First-principles data

Within PBE, ZnTiO3 in Pm-3m (at 3 GPa) is found to have a shear modulus (Hill average) of 66.00 GPa, a Young's modulus (Hill average) of 177.6 GPa, an elastic constant C11 of 315.9 GPa, an elastic constant C12 of 129.0 GPa and an elastic constant C44 of 52.12 GPa.

AlCu in P4/mmm, #123 ((001) biaxial strain, ε$_{∥}$ = +2.25%, ε$_{⊥}$ = 0) was studied in PBEsol, where its lowest optical phonon at the zone centre (negative if imaginary) equals 214.9 cm⁻¹.

WMoSe$_{4}$ in P$\bar{6}$m2, #187 (under biaxial strain of +0.75% in the (0001) plane) was studied in GW (G0W0 from PBE), where its calculated band gap equals 1.16 eV. In the lab, Mo0.5W0.5Se2 (monolayer, P63/mmc) shows an optical gap of 1.65 eV (monolayer, 12 K, photoluminescence).

Within PET-OMat-S (machine-learned potential), Ti2TaMoAl12 in P4/mmm is found to have a shear modulus (Hill average) of 82.15 GPa, a Young's modulus (Hill average) of 199.2 GPa, an elastic constant C11 of 187.7 GPa, an elastic constant C12 of 98.57 GPa, an elastic constant C13 of 57.33 GPa and an elastic constant C33 of 236.2 GPa.